formula	space group	case	method	remark	result	experiment
LiGeSi3As4	No. 55	-	r2SCAN+rVV10	-	formation energy from the elements -0.19 eV/atom	-
Ca3V12O29(BO3)	No. 1	-	HSE06 hybrid DFT	the magnetic order is undecided	maximum local magnetic moment 1.44 μ_B; E(lowest non-FM order) − E(FM) 1 meV per magnetic atom	-
In6Ga17IrO36	P1	-	HSE06 hybrid DFT	-	calculated E_g (with SOC) 1.51 eV; density 6.38 g/cm^3; formation energy ΔE_cp relative to the most competing phases 18 meV/atom	-
ordered In1.5Al0.5O3 (01-12)	No. 146	-	r2SCAN meta-GGA	-	specific surface energy 1.43 J/m²	-
ThO	No. 225	-	r2SCAN+rVV10	-	bulk modulus K 178 GPa	-
ZrNiSn	P-62m	(11-21) surface, no spin	r2SCAN meta-GGA	-	specific surface energy 1.30 J/m²	-
LaBN2	No. 167	-	r2SCAN+rVV10	-	formation energy from the elements -1.60 eV/atom	-
HgWSe2	No. 187	neutral selenium monovacancy (V(Se)), under selenium-rich conditions	r2SCAN+rVV10	-	formation enthalpy 3.09 eV	-
ZnAlSbTe	No. 160	-	r2SCAN+rVV10	-	density 4.95 g/cm^3; formation energy ΔE_cp relative to the most competing phases 9 meV/atom; crystal binding energy relative to isolated atoms 3.06 eV/atom	-
L10 PdZn	-	-	r2SCAN+rVV10	-	net spin moment 0.00 Bohr magnetons per atom	-
KYHfS4	No. 51	-	r2SCAN meta-GGA	-	density 3.80 g/cm^3; crystal binding energy relative to isolated atoms 5.27 eV/atom	-
Ni15OsIr2Zn2	No. 166	-	r2SCAN meta-GGA	-	calculated bandgap 0.00 eV	-
Li13Zn11N12	No. 1	-	r2SCAN meta-GGA	-	shear modulus 91 GPa; elastic modulus 218 GPa	-
MgAl4SiAs6	No. 122	-	HSE06 hybrid DFT	-	calculated smallest direct gap 2.01 eV; calculated E_g (with SOC) 1.93 eV	-
Ba2ZrTiO6	No. 225	-	HSE06 hybrid DFT	-	calculated smallest direct gap 3.90 eV; calculated E_g (with SOC) 3.88 eV; density 6.23 g/cm^3; formation energy ΔE_cp relative to the most competing phases 1 meV/atom	Ba2ZrTiO6 (alloy, Pm-3m): band gap 3.3 eV (diffuse reflectance)
NiSe6I2	No. 2	-	HSE06 hybrid DFT	-	calculated bandgap 1.56 eV	-
ZrSb2	P4/nmm	(110) surface	r2SCAN meta-GGA	-	electron work function 4.50 eV	-
hexagonal GaTe	No. 194	-	r2SCAN meta-GGA	-	calculated bandgap 0.78 eV	GaTe (P63/mmc): smallest direct gap 1.45 eV (film, optical transmission)
Lu3TaO7	No. 2	-	r2SCAN meta-GGA	-	cell volume per atom 12.7 Å3/atom	-
W5Re2Ge2	No. 139	-	r2SCAN meta-GGA	-	cell volume per atom 15.3 Å3/atom	-
Hg2In4Sn2SeS11	No. 12	-	r2SCAN+rVV10	-	net spin moment 0.00 Bohr magnetons per atom	-
CsW2O6	No. 65	-	r2SCAN meta-GGA	-	bulk modulus K 102 GPa	-
Ba4Mn4SiO3(PO4)(P2O7)3	P1	-	r2SCAN+U	-	calculated E_g (with SOC) 0.93 eV	-
RbHf3N4	R3m	-	DFT (PBEsol)	-	net spin moment 0.00 Bohr magnetons per atom	-
scheelite-type RbReO4	-	-	G0W0@r2SCAN	-	calculated E_g,dir − E_g (G0W0, no excitonic effects) 0.00 eV	-
tetragonal scheelite BiVO4	-	-	r2SCAN+rVV10	-	density 7.13 g/cm^3; formation energy ΔE_cp relative to the most competing phases -72 meV/atom; crystal binding energy relative to isolated atoms 5.32 eV/atom	BiVO4 (pucherite, Pbcn): density 6.57 g/cm³ (calculated from X-ray cell)
Na3ScV2O8	No. 58	-	G0W0@r2SCAN	-	smallest vertical quasi-particle gap at the G₀W₀ level with an r²SCAN reference 5.85 eV; minimum direct gap minus fundamental gap from G0W0 on top of r2SCAN 0.00 eV	-
YbPdAuIn	No. 216	-	DFT (PBEsol)	-	bulk modulus K 101 GPa	-
HgSiSe3 (100)	No. 62	-	r2SCAN meta-GGA	-	specific surface energy 0.26 J/m²	-
TaPt	P4/nmm	(111) surface	r2SCAN meta-GGA	-	electron work function 4.32 eV	-
Np2Te3	No. 166	-	HSE06 hybrid DFT	-	calculated smallest direct gap 1.89 eV; calculated E_g (with SOC) 1.30 eV	-
Pt2Hf8N7	No. 160	-	r2SCAN meta-GGA	-	cell volume per atom 12.8 Å3/atom	-